vdW-DF3-opt2 predicts that rhombohedral Sn2Co3S2 (space group R-3m) has a total magnetic moment per atom of 0.1 Bohr magnetons per atom. In the lab, it shows a saturation moment per atom of 0.1314 μB (single crystal, magnetisation).

r²SCAN+rVV10 predicts that monoclinic VAlTe2O8 (space group P2_1/c) has a cell length a of 7.846 Å, a lattice constant b of 4.800 Å, a lattice constant c of 17.574 Å and a β of 113.23 degrees. Experiment gives it a = 7.935 Å (298 K, X-ray diffraction, on the paper's own axes).